[RPA+ on r2SCAN's orbitals] GaSb, W_i migration, charge state 0 (remark: At the highest saddle the closed shell isn't the lowest electronic state; If the spin changes on the way, to 2 unpaired electrons, the barrier in r2SCAN in the smaller cell could be as low as 1.24 eV; In r2SCAN, in the smaller cell, this record's own spin lies at only 1.50 eV at the highest saddle of the path with 2 unpaired electrons; If the spin changes on the way, to 4 unpaired electrons, the barrier in HSE06 could be as low as 1.10 eV): energy barrier for migration in three dimensions = 1.67 eV
[r2SCAN+U+rVV10] MnSnI4 (space group C2/m, No. 12): formation energy from the elements = -0.67 eV atom⁻¹
[HSE06] AgMg2GaS4 (space group I-42m, No. 121), Si_Ga defect (remark: further charges may be stable): (−/+) CTL above the VBM = 3.13 eV, (−/+) CTL below the CBM = 0.14 eV
[r2SCAN+rVV10] Ag2Se (space group P4/nmm): mean atomic volume = 23.2 Å³/atom; vs experiment: Ag2Se (P212121): volume = 19.80 Å³/atom (diffraction)